Simulation summary

## GaBAsP (R3m), ε_[1-100] = +1.5%, uniaxial
rev-vdW-DF2 results
remark: without LO-TO splitting
highest optical phonon frequency at Γ: 698 1/cm

## MnSn2 (I4/mcm)
GGA-PBE results
average DOS within approximately ±0.2 eV of the Fermi level: 0.564 states/eV per atom
spin polarisation near the Fermi level: -20.38 %
largest atomic spin magnetic moment: 2.480 μB
experiment: ordered moment = 2.33 μB (for Mn)

## K2CdF2Br2 (P4/mmm)
LDA results
average volume per atom: 24 Å³/atom

## AgIn2 (I4/mmm), under 1 GPa pressure
GGA-PBE results
average volume per atom: 23 Å³/atom
experiment: AgIn2 (I4/mcm) at ambient pressure: volume = 22.17 Å³/atom (diffraction)

## Ir2N (P6_3/mmc)
GGA-PBE results
density: 18.28 g/cm^3
mean nearest-neighbour (NN) spacing: 2.173 angstrom
unit-cell parameter a: 2.839 angstrom
c: 10.37 angstrom
mean bond length between the Ir site and its 3 nearest neighbours: 2.173 angstrom

## NiCuAl2 (P4mm)
WC results
remark: doubtful: it includes the strain energy of another functional's geometry
enthalpy of formation: -0.3 eV/atom

## Al5P3As2 (R3m)
PET-OMAD-S (machine-learned potential) results
average volume per atom: 21 Å³/atom

## TaC (P3m1)
r²SCAN results
average DOS within approximately ±0.4 eV of the Fermi level: 0.415 states/eV per atom

## rock-salt KBr (Fm-3m)
r²SCAN results
bulk elastic modulus: 16 GPa
experiment: bulk modulus = 14.8 GPa (NaCl structure, 298 K, adiabatic)

## α-cristobalite SiO2 (P4_32_12)
PET-MAD-S 1.6 (machine-learned potential) results
average volume per atom: 14 Å³/atom
experiment: volume = 14.35 Å³/atom (diffraction)

## TiCr2Ge6 (C222), (001)-plane biaxial strain: -4.5%, cell clamped out of plane
BLYP results
average DOS within approximately ±0.2 eV of the Fermi level: 0.362 states/eV per atom
spin polarisation near the Fermi level: -24.21 %
largest atomic spin magnetic moment: 1.132 μB
elastic strain energy: 40.55 meV per atom
mean in-plane normal stress in the tension-positive convention: -10.78 GPa

## ZrN (P6_3/mmc)
GGA-PBEsol results
average DOS within approximately ±0.2 eV of the Fermi level: 0.271 states/eV per atom

## Ga5PAs4 (R3m), +1% biaxial strain in the (0001) plane
GFN1-xTB (tight binding) results
average volume per atom: 24 Å³/atom

## WMo3Te8 (Pmm2), under biaxial strain of -2% in the (010) plane
rev-vdW-DF2 results
unit-cell parameter a: 3.475 angstrom
lattice parameter b: 14.31 angstrom
c: 6.018 angstrom
density: 8.281 g/cm^3
mean nearest-neighbour (NN) spacing: 2.722 angstrom
distance from tellurium to the closest atom in its first coordination shell: 2.721 angstrom

## HfNb3 (P-6m2)
RPBE results
enthalpy of formation: 0.3 eV/atom

## Na8Ti3SnO12 (C2)
GGA-PBEsol results
unit-cell parameter a: 5.368 angstrom
lattice parameter b: 9.306 angstrom
c: 10.96 angstrom
density: 3.930 g/cm^3
mean nearest-neighbour (NN) spacing: 2.083 angstrom
cell angle beta (conventional cell): 99.81 degrees

## Ru3CoNi4 (P2/m), [001]–[010] shear strain: +3.38%
GGA-PBE results
average DOS within approximately ±0.2 eV of the Fermi level: 1.456 states/eV per atom
spin polarisation near the Fermi level: -24.92 %
largest atomic spin magnetic moment: 1.732 μB

## TiZr2S6, sheet, -1.2% uniaxial strain in its plane, at right angles to a shortest lattice vector
GGA-PBE results
calculated smallest direct gap: 0.594 eV

## MnSi (F-43m)
SevenNet-l3i5 (machine-learned potential) results
ΔE relative to P213: 1299 meV per atom

## Nb2S5 (C2/m)
HSE03 results
calculated band-gap energy: 0.0 eV

## SnSi5 (Imm2), under 0.5 GPa pressure
optB86b-vdW results
remark: doubtful
electron effective mass m*: 0.27 m_0

## δ-MoN (P6_3mc), under biaxial strain of -1.2% in the (0001) plane
GGA-PBE results
average DOS within approximately ±0.4 eV of the Fermi level: 0.418 states/eV per atom
elastic strain energy: 5.989 meV per atom
mean in-plane normal stress in the tension-positive convention: -7.533 GPa

## ScAl2N3 (P3m1)
revPBE results
average volume per atom: 12 Å³/atom

## 10H-ZnS, (10-10)-plane biaxial strain: +3%, cell clamped out of plane
PBE+D3 results
calculated smallest direct gap: 1.647 eV
experiment: unstrained ZnS (sphalerite, F-43m): band gap = 3.6 eV (at Γ)